First-principles data

When Ta2O5 (Pmmm) is measured, the volume is 12.73 Å³/atom (diffraction). TPSS gives Ta2O5 (space group Cmmm) (started as Cmmm) a cell volume per atom of 14 Å³ per atom.

evGW0@PBEsol gives YSc₃InN₅ (space group Imm2) a theoretical bandgap energy of 1.5 eV.

r2SCAN+rVV10 gives WTiMo2Te8 (space group Imm2) a density of states within about 0.4 eV of the Fermi energy of 0.393 states/eV per atom.

SCAN gives Ti₂NbMn₃ (space group P4/mmm) (uniaxially strained by -2.25% along [001]) (remark: doubtful: the k-mesh, or the interpolation on it, may be too coarse) a density of states within about 0.2 eV of the Fermi energy of 0.934 states/eV per atom.

rVV10 predicts that Co₃PtSe₄S₄ (space group C2/m) has a lowest ω_opt(Γ) (< 0 if imaginary) of 81.75 cm^-1.

DFT-r2SCAN predicts that In₃AsSb₂ (space group P-3m1) (uniaxially strained by +0.8% along [0001]) has a lattice parameter a of 4.156 Å, a c of 21.29 Å, a mass per unit volume of 6.915 g cm⁻³, a mean distance to the closest neighbouring atom of 2.945 Å, a shortest Sb–neighbor distance in the first coordination shell of 3.005 Å and a maximum first-shell Sb–neighbour separation r_max of 3.104 Å.

PET-OMat-S (machine-learned potential) predicts that Hf₃VN (space group Pm-3m) has a lowest ω_opt(Γ) (< 0 if imaginary) of 114.2 cm^-1.

WC gives BeCd₃SeTe₃ (space group Amm2) an effective mass of electrons of 0.09 m_e.

r2SCAN+rVV10 gives GeSiC (space group P-3m1) a lattice parameter a of 3.046 Å, a c of 11.03 Å, a mass per unit volume of 4.225 g cm⁻³, a mean distance to the closest neighbouring atom of 1.912 Å, a shortest C–neighbor distance in the first coordination shell of 1.862 Å and a maximum first-shell C–neighbour separation r_max of 2.014 Å.

DFT-r2SCAN gives RuIr₂Ge (space group Fm-3m) (remark: doubtful) a lowest ω_opt(Γ) (< 0 if imaginary) of 89.40 cm^-1.

optPBE-vdW predicts that Zr₂AuNiCu₂In₂ (space group P-4m2) has a density of states within about 0.2 eV of the Fermi energy of 0.249 states/eV per atom.

DFT-HSE06 predicts that NiNb (space group Pm-3m) has a density of states within about 0.2 eV of the Fermi energy of 1.200 states/eV per atom and a Fermi velocity averaged over the Fermi surface of 3.729 10⁵ m/s.

HSE12 predicts that MnN₂Se₂ (space group C2/m) (magnetic ordering: UUD) has a magnetic moment per atom of 0.2 μB/atom.

DFT-HSE06 gives RuSn₈ (space group P-62m) a theoretical bandgap energy of 0.0 eV.

DFT-r2SCAN gives Ta₅W₄Al (space group P4/mmm) a bulk elastic modulus of 233 GPa.

DFT-r2SCAN gives RbNa₅As₂ (space group Immm) ((010)-plane biaxial strain: +1%) a strain energy of 0.616 meV per atom and a ⟨σ_∥⟩ (tension positive) of 0.349 GPa.